First-principles data

Calculations on InTeSe in P2₁/c, #14 with r2SCAN+rVV10 yield a volume of 30.7 Å³/atom.
With r2SCAN+D4, we obtain for ZrCl in R-3m, #166 a volume of 23.0 Å³/atom. Experiment gives ZrCl (R-3m) a volume of 22.37 Å³/atom (diffraction).